First-principles data

Task: estimate the HSE06 hybrid DFT result for BaNa₃P₃Ra₂ in P6₃/mcm, No. 193.
Answer: computed least direct gap 1.52 eV

Task: estimate the HSE06 hybrid DFT result for Ga₃RbS₅ in P2₁, No. 4.
Answer: computed least direct gap 2.93 eV

Q: What does r2SCAN+U give for Ca₄MnO₅ in Cm, No. 8?
A: The computed least direct gap is 0.39 eV.

Task: estimate the HSE06 hybrid DFT result for AsBa₄LiSe₃ in P6₃/mmc, No. 194.
Answer: computed least direct gap 2.20 eV

Q: What does HSE06 hybrid DFT give for H₅IrMg₂ in Cmcm, No. 63?
A: The computed least direct gap is 1.13 eV.

Q: What does HSEsol give for Ba₃S₄SiTe in Pnma, No. 62?
A: The computed least direct gap is 3.13 eV, the computed band gap with spin-orbit coupling is 2.99 eV, the density is 4.24 g/cm³ and the energy above competing phases is 58 meV/atom.

Q: What does HSE06 hybrid DFT give for As₂Au₃KTl₂ in R3̄m, No. 166?
A: The computed least direct gap is 1.14 eV.

Q: What does HSE06 hybrid DFT give for MgAlF5 in Immm?
A: The computed least direct gap is 9.30 eV, the density is 3.04 g/cm³ and the energy above competing phases is 39 meV/atom.

Task: estimate the HSE06 hybrid DFT result for MnNaSb in P4/nmm, No. 129.
Answer: computed least direct gap 1.71 eV

Q: What does r2SCAN+rVV10 give for LiOH·H₂O in C2/m, No. 12?
A: The computed least direct gap is 5.65 eV.

Task: estimate the r2SCANh result for magnesium tin nitride (MgSnN₂) in Pmn2₁, No. 31.
Answer: computed least direct gap 1.26 eV, computed band gap with spin-orbit coupling 1.23 eV, density 5.09 g/cm³ and energy above competing phases 112 meV/atom
Measurements on MgSnN2 (alloy, Fm-3m) find a band gap of 2.3 eV.

Q: What does HSE06 hybrid DFT give for CF₂Sc₂ in P3̄m1, No. 164?
A: The computed least direct gap is 2.38 eV.

Task: estimate the HSE06 hybrid DFT result for B6As in R-3m.
Answer: computed least direct gap 3.58 eV
Experiment gives B6As (R-3m) a smallest direct gap of 3.46 eV (film, room-temperature spectroscopic ellipsometry).

Q: What does HSE06+D3 give for magnesium bromide chloride (MgBrCl) in P3m1, No. 156?
A: The computed least direct gap is 5.95 eV, the density is 3.30 g/cm³ and the energy above competing phases is 11 meV/atom.

Q: What does r2SCANh give for BaO₂Pd in Cmcm, No. 63?
A: The computed least direct gap is 2.23 eV and the density is 6.52 g/cm³.

Q: What does r2SCAN meta-GGA give for Na5AuSb2 in R-3m?
A: The computed least direct gap is 1.12 eV.

Task: estimate the HSE06 hybrid DFT result for trisodium borate (Na₃BO₃) in P6₃/m, No. 176.
Answer: computed least direct gap 4.48 eV

Task: estimate the DFT (PBE) result for AlBe₂O₅Sc in Cc, No. 9.
Answer: computed least direct gap 5.09 eV

Task: estimate the HSE06 hybrid DFT result for C₂CaO₆Sr in R3̄, No. 148.
Answer: computed least direct gap 7.11 eV

Q: What does HSE06 hybrid DFT give for sulvanite-type copper tantalum sulfide?
A: The computed least direct gap is 3.44 eV.

Task: estimate the HSE06 hybrid DFT result for O₆PoTi₂ in P3̄1m, No. 162.
Answer: computed least direct gap 2.78 eV

Q: What does HSE06 hybrid DFT give for lutetium oxyfluoride (LuOF) in P4/nmm, No. 129?
A: The computed least direct gap is 6.50 eV.

Q: What does r2SCAN+rVV10 give for Al₄Cs₃F₂₁Rh₂ in Cmcm, No. 63?
A: The computed least direct gap is 1.33 eV.

Task: estimate the HSE06 hybrid DFT result for cubic cesium silver antimony chloride.
Answer: computed least direct gap 3.26 eV